GGA-PBE predicts that ZrCrN2 (P4/mmm) has a longitudinal wave velocity of the polycrystalline aggregate of 8.045 km s⁻¹, a shear sound speed (polycrystalline) of 4.747 km s⁻¹ and a Debye temperature from elastic constants of 706.3 K.

r²SCAN predicts that HInO2 (Pmn21) has a calculated band-gap energy of 2.5 eV. In the lab, it shows an optical gap of 3.7 eV (at an unstated temperature, by diffuse reflectance, on a powder).

GGA-PBE gives La2VOs2B2 (C2/c) a unit cell dimension a of 17.02 Å, a unit cell dimension b of 6.051 Å, a cell length c of 10.25 Å and a lattice angle β of the conventional cell of 116.1 deg.

PET-MAD-S 1.6 (machine-learned potential) gives TaNbN (P4/nmm) a V/N of 13 A^3/atom.

PET-OMAD-S (machine-learned potential) predicts that Hf2TiIrSi4 (Pm) has an E_form of -0.7 eV/atom.

RPBE gives inverse spinel Fe3O4 a net magnetization of 0.6 Bohr magnetons per atom. Measurements on Fe3O4 (Fd-3m) find a saturation moment per atom of 0.586 μB (approximate).

GGA-PBE predicts that Ge2Si (P3m1) has a V/N of 23 A^3/atom.

rev-vdW-DF2 predicts that PbZnSSe (Amm2) (on the lattice of PbSnSSe) has an average nearest-neighbour interatomic distance of 2.593 Å and an average distance from the Zn site to its 5 nearest neighbors of 2.894 Å.

GFN1-xTB (tight binding) gives SnGe3 (P63mc) (under biaxial strain of +1% in the (0001) plane) a lowest zone-center optical phonon frequency (negative if imaginary) of 31.76 cm⁻¹.

SevenNet-l3i5 (machine-learned potential) gives Pb2TiTaO6 (P4/mmm) (-1% uniaxial strain along [100]) a V/N of 13 A^3/atom.

rigid-ion Morse (force field) gives Mg3ZnO4 (Pm-3m) (+1.6% biaxial strain in the (001) plane) a strain energy of 4.601 meV per atom and an average in-plane stress (σxx + σyy)/2 (tensile > 0) of 4.684 GPa.

SevenNet-l3i5 (machine-learned potential) gives CsBiF4 (R-3m) a bulk modulus of 44 GPa.

TPSS predicts that Hf3Zr3N4O6 (Cm) (remark: doubtful) has a reciprocal of the direction-averaged inverse hole effective mass of 1.322 m_0.

PW91 gives cubic BaTiO3 (Pm-3m) a bulk modulus of 166 GPa. Experimentally, it has a bulk modulus of 200 GPa (cubic perovskite).

GGA-PBEsol predicts that Na2LaNdO4 (I-4m2) (+3% uniaxial deformation along [110]) has a mean strain normal to the load axis of -1.113 %.

GGA-PBE predicts that In3Ga2Al3N8 (P3m1) (+2.4% uniaxial deformation along [11-20]) has a unit cell dimension a of 3.313 Å, a cell length c of 21.61 Å, a density of 5.390 g/cm^3, an average nearest-neighbour interatomic distance of 1.977 Å, a min. Al–1NN distance of 1.882 Å and a distance from Al to its farthest first-shell neighbor of 2.011 Å.

RPBE+D3 predicts that K4Cl3Br (R-3m) (remark: doubtful: it includes the strain energy of another functional's geometry) has an E_form of -2.1 eV/atom.

HSE06@PBE predicts that AlBN2 (Cmm2) has a calculated minimum vertical band gap of 3.604 eV.

r²SCAN+rVV10 gives Ge2SbInTe5 (P3m1) (+2.4% biaxial strain in the (0001) plane, other dimensions held) a mean density of states in a window of roughly ±0.4 eV centred on EF of 0.226 states/eV per atom, a strain energy of 10.40 meV per atom and an average in-plane stress (σxx + σyy)/2 (tensile > 0) of 2.289 GPa.

LDA gives Zr2GeSiO8 (I-4) (remark: doubtful) a reciprocal of the direction-averaged inverse hole effective mass of 1.465 m_0.

r²SCAN gives GeTi3O8 (C2/m) a calculated band-gap energy of 1.9 eV.

revPBE gives YSc6AlN8 (Pmm2) a calculated minimum vertical band gap of 0.218 eV.

PBEsol+D3(BJ) gives Li2AuSn (F-43m) (-1.2% biaxial strain in the (111) plane) a mean density of states in a window of roughly ±0.2 eV centred on EF of 0.249 states/eV per atom and an average band velocity magnitude at EF of 10.56 10⁵ m/s.

r²SCAN gives MgCdHg3Te5 (Imm2) a calculated band-gap energy of 0.4 eV.

GGA-PBE gives Mg5In (R32) a V/N of 23 A^3/atom.

r²SCAN gives Sn2Cd2Se3Te (P4/mmm) a V/N of 26 A^3/atom.

rSCAN gives Sr2ScNbO6 (Pmm2) (in the Ba2ScNbO6 lattice) a calculated band-gap energy of 2.1 eV.

GGA-PBEsol predicts that a sheet of WAsBr (+1% biaxial strain in its plane) has an E_vac − EF of 4.4 eV.

WC gives HfVMn (Imma) (+2% [001] uniaxial strain, lateral dimensions fixed) a calculated band-gap energy of 0.0 eV.

HSE06@PBE gives BeCd2PbSe4 (Pmm2) a calculated minimum vertical band gap of 1.978 eV.

GGA-PBEsol predicts that Pb2ZrTiO6 (P21/c) has a lowest zone-center optical phonon frequency (negative if imaginary) of -200.6 cm⁻¹.

r²SCAN gives SrGaGeH (P3m1) (remark: without LO-TO splitting) a highest optical phonon frequency at Γ of 1192 cm⁻¹.